Calculations on Ra2SrS3 in P-3m1 with hybrid DFT (HSE06) yield a calculated band gap of 3.26 eV. Calculations on NaPTeO$_{5}$ in P$\bar{1}$ with DFT (r2SCAN) yield a calculated band gap of 4.28 eV. Experimentally, NaPTeO5 (P-1) has a band gap of 3.83 eV (powder, 298 K, UV-vis-NIR diffuse reflectance). Calculations on IrGe$_{2}$ in Fm$\bar{3}$m with DFT (r2SCAN) yield a calculated band gap of 0.00 eV. With DFT (r2SCAN), we obtain for NbPd$_{4}$Ge in C2/c a calculated band gap of 0.00 eV. With DFT (r2SCAN), we obtain for MgCu$_{5}$In$_{2}$ in P4/mmm a calculated band gap of 0.00 eV. With hybrid DFT (HSE06), we obtain for chromium tantalate (CrTaO$_{4}$) in I4$_{1}$md a calculated band gap of 4.03 eV. Measurements on CrTaO4 (alloy, P42/mnm) find a band gap of 2.82 eV (UV-vis diffuse reflectance). Calculations on TaNbVRu in P4mm with DFT (r2SCAN) yield a calculated band gap of 0.00 eV. Calculations on Cs3Ca2PbF9 in P-3m1 with hybrid DFT (HSE06) yield a calculated band gap of 6.65 eV. With hybrid DFT (HSE06), we obtain for KInSb in C2/m a calculated band gap of 0.59 eV. With hybrid DFT (HSE06), we obtain for monoclinic ZnK3B5O10 in P21/c, no. 14 a calculated band gap of 6.10 eV. Calculations on Sc$_{3}$O$_{2}$Se$_{2}$ in C2/m with DFT (r2SCAN) yield a calculated band gap of 0.00 eV. Calculations on K$_{2}$SrV$_{3}$F$_{12}$ in C2/m with hybrid DFT (HSE06) yield a calculated band gap of 0.93 eV. Calculations on LaSc$_{2}$Cu$_{9}$ in P6$_{3}$/mmc with DFT (r2SCAN) yield a calculated band gap of 0.00 eV. Calculations on Sr$_{6}$PtAu$_{3}$ in P2$_{1}$/c with DFT (r2SCAN) yield a calculated band gap of 0.00 eV. With hybrid DFT (HSE06), we obtain for Rb$_{2}$TlAlO$_{4}$ in I$\bar{4}$ a calculated band gap of 3.32 eV. With r²SCAN+rVV10, we obtain for B6H10 in Cmc21 a calculated band gap of 3.99 eV.